We ran PBEsol on D019 V3Sn and found that its density is 7.479 g/cm³, its mean distance to the nearest neighbour is 2.589 Å, its lattice constant a is 5.578 Å, its lattice constant c is 4.475 Å and its mean distance from the V site to its 12 nearest neighbours is 2.760 Å. As measured, it has a = 5.694, c = 4.555 Å (diffraction). We ran LDA on ZnGePAs (R3m) and found that its density of states within about 0.2 eV of the Fermi level is 0.207 states/eV per atom and its mean Fermi velocity is 4.712 10⁵ m/s. We ran r2SCAN on Rb2Sb2Ni2O7 (P-3m1) and found that its net magnetic moment is 0.00 μB/atom. When BiScO3 (R3m) (P = 2.5 GPa) is calculated with PBE, the calculated band gap is 2.81 eV. We ran HSE06@PBE on an isolated sheet of TaNbSe2S2I4 (uniaxial strain of +0.75% in the sheet plane, transverse to the shortest primitive vector) and found that its electron affinity is 3.22 eV. When RuCo2NiSi8 (R3m) (-3% [1-100] uniaxial strain, lateral dimensions fixed) is calculated with PBE, the mean distance to the nearest neighbour is 2.290 Å, the shortest distance from Ni to its first shell of neighbours is 2.301 Å and the longest distance from Ni to its first shell of neighbours is 2.363 Å. We ran PBE on WMoN2 (Pnnm) (remark: doubtful: it includes the strain energy of another functional's geometry) and found that its energy relative to the Cm order is 9.432 meV/atom. We ran PBEsol on W3Mo5N8 (Cm) and found that its formation energy is -0.56 eV/atom. We ran r2SCAN on CoPt3Ni2Si3 (P3m1) and found that its density of states within about 0.2 eV of the Fermi level is 0.410 states/eV per atom. When WSnSe4 (P3m1) is calculated with optB88-vdW, the density of states within about 0.2 eV of the Fermi level is 0.275 states/eV per atom. We ran PBEsol on CsTlP2S6 (Imm2) (under biaxial strain of +2.4% in the (100) plane) and found that its longest distance from S to its first shell of neighbours is 2.152 Å and its strain normal to the (100) plane is -0.516 %. When Ta2WRu (P4/mmm) (ε_[110] = +1.5%, uniaxial) is calculated with PBEsol, the density of states within about 0.2 eV of the Fermi level is 0.448 states/eV per atom, the energy relative to the unstrained cell is 3.024 meV/atom and the uniaxial stress, positive in tension is 4.050 GPa. When LiBr (Fm-3m) (fixed LiCl cell) is calculated with HSE06@PBE, the calculated smallest direct gap is 7.317 eV. When unstrained LiBr (NaCl structure, Fm-3m) is measured, the band gap is 7.95 eV. When CaCeCuO4 (Aem2) (-1% biaxial strain in the (001) plane) is calculated with LDA, the volume is 11.8 Å³/atom. We ran PBE on RbCdScN2 (P-4m2) (on the lattice of RbMgScN2) (remark: without LO-TO splitting) and found that its highest zone-center phonon frequency is 521 cm-1. When HfZrSe4 (R-3m) is calculated with PET-MAD-S 1.6 (machine-learned potential), the volume is 22.3 Å³/atom. When BiSbSe3 (R3m) (at 8 GPa) is calculated with LDA, the density of states within about 0.2 eV of the Fermi level is 0.228 states/eV per atom. We ran PBE on Lu4Mn7Ge6 (Im-3m) and found that its volume is 16.6 Å³/atom. When GeSi2N4 (R3m) (P = 16 GPa) is calculated with r2SCAN, the lattice constant a is 5.482 Å, the lattice constant c is 13.51 Å, the density is 5.239 g/cm³, the mean distance to the nearest neighbour is 1.811 Å, the shortest distance from N to its first shell of neighbours is 1.759 Å and the longest distance from N to its first shell of neighbours is 1.937 Å. We ran PBEsol0 on Pb3ZrSn2O9 (P-3m1) and found that its calculated band gap is 4.56 eV. We ran LDA+U on brucite-type H2FeO2 and found that its bulk modulus is 74 GPa. We ran PBEsol on SrPbTi2O6 (I-42m) (+4.5% biaxial strain in the (001) plane) and found that its strain normal to the (001) plane is -2.830 %. When t-HfO2 (shear strain of +4.5% between the [100] and [001] directions) is calculated with AM05, the energy relative to the unstrained cell is 1.530 meV/atom and the shear stress is 0.918 GPa. We ran EAM (force field) on CoFe (Cmmm) and found that its volume is 11.4 Å³/atom. Measurements on CoFe (Pm-3m) find a volume of 11.66 Å³/atom (diffraction).